Computed values

We ran HISS+SOC on In6AlAs6Sb (space group R3m) (at a pressure of 1 GPa) and found that its atomic volume is 27.5 Å³/atom.

When BaZrSb2O8 (space group P-3m1) is calculated with HSE, the atomic volume is 18.1 Å³/atom.

We ran HISS on Pb2Fe2OS2F2 (space group I4/mmm) (at a pressure of 2 GPa) and found that its atomic volume is 16.3 Å³/atom.

When Cd3HgS2Te2 (space group P3m1) is calculated with DFT-LDA, the atomic volume is 28.9 Å³/atom.

We ran HSE06+D3(BJ) on CdI2-type hafnium diselenide (-2.4% strain applied along the [11-20] axis) and found that its atomic volume is 23.0 Å³/atom.

We ran HSEsol on Ti4Ni4In2BiSb (space group I-4) and found that its atomic volume is 16.8 Å³/atom.

When Cs2SnCd2Te4 (space group C2/m) is calculated with HSE, the atomic volume is 39.0 Å³/atom.

When V6PtGa (space group Pm-3) is calculated with HISS+SOC, the atomic volume is 13.2 Å³/atom.

We ran r²SCAN on TiFeIrGa (space group F-43m) and found that its atomic volume is 13.2 Å³/atom.

When RbCl2 (space group I4/mmm) is calculated with mBEEF, the atomic volume is 36.9 Å³/atom.

In experiments on unstrained PtS2 (P-3m1), the volume is 18.26 Å³/atom (diffraction). When platinum(IV) sulfide (space group P63mc) (biaxial ε∥ = -0.8%, (0001) plane) is calculated with r2SCAN+D3(BJ), the atomic volume is 19.0 Å³/atom.

When KLaSe2 (space group P63/mmc) is calculated with BEEF-vdW, the atomic volume is 33.6 Å³/atom.

When Nb3Co (space group Fm-3m) is calculated with DFT-LDA, the atomic volume is 15.2 Å³/atom.

When Ba2P2O7 (Pnma) is measured, the volume is 16.33 Å³/atom (298 K, diffraction). When Ba2P2O7 (space group C2/m) is calculated with r²SCAN, the atomic volume is 16.7 Å³/atom.

When ZrAl3-type Pd3In (space group I4/mmm) (+2% strain applied along the [001] axis) is calculated with r²SCAN, the atomic volume is 16.0 Å³/atom.

When Nb2In (space group I4/mmm) is calculated with r²SCAN, the atomic volume is 19.4 Å³/atom.

We ran SG4 on SrAuZn2Sn (space group I4mm) and found that its atomic volume is 22.1 Å³/atom.

In the lab, Sr2Pt2Cd (Immm) shows a volume of 24.86 Å³/atom (293 K, diffraction). We ran r²SCAN on Sr2Pt2Cd (space group Immm) and found that its atomic volume is 24.9 Å³/atom.

When Cr3Ge (space group Pm-3m) is calculated with GGA-PBEsol, the atomic volume is 11.8 Å³/atom.

Measurements on CsPbCl3 (Pm-3m) find a volume of 35.22 Å³/atom (diffraction). When cesium lead trichloride (space group Cmcm) is calculated with DFT-LDA (remark: doubtful: it relaxed to a cell whose proportions differ from the given one's by over 8%), the atomic volume is 30.3 Å³/atom.

When Rb3ClIBr (space group Imm2) is calculated with GGA-PBEsol, the atomic volume is 41.2 Å³/atom.

When unstrained CaTe (Fm-3m) is measured, the volume is 31.93 Å³/atom (diffraction). We ran GGA-PBEsol on CaTe (space group P63/mmc) (+0.5% uniaxial strain along [1-100]) and found that its atomic volume is 31.7 Å³/atom.

When Ba2SrPbPt2O6 (space group Cm) is calculated with HSE, the atomic volume is 16.5 Å³/atom.

When Rb2LiIrI6 (space group P-3m1) is calculated with PET-OMAD-S (machine-learned potential), the atomic volume is 38.2 Å³/atom.

We ran PBE0 on Cu2NiSiO4 (space group P2/m) and found that its atomic volume is 10.1 Å³/atom.

When KCaYF6 (space group P-6) is calculated with WC, the atomic volume is 13.0 Å³/atom.

When ZrTiSe2Te2 (space group P2/m) is calculated with HSE06+D3(BJ), the atomic volume is 24.3 Å³/atom.

When Ru3As7P5 (space group P1) is calculated with r2SCAN+D3(BJ)-ATM, the atomic volume is 17.4 Å³/atom.

When TiCd2 (space group P4/nmm) is calculated with vdW-DF-C09, the atomic volume is 18.6 Å³/atom.

We ran r²SCAN on GaB2P3 (space group P3m1) and found that its atomic volume is 14.3 Å³/atom.

When HfPdAgIn (space group F-43m) is calculated with r²SCAN, the atomic volume is 18.2 Å³/atom.

When Ti3Ru2CoAl3 (space group P-62m) is calculated with MACE-MPA-0 (machine-learned potential), the atomic volume is 14.6 Å³/atom.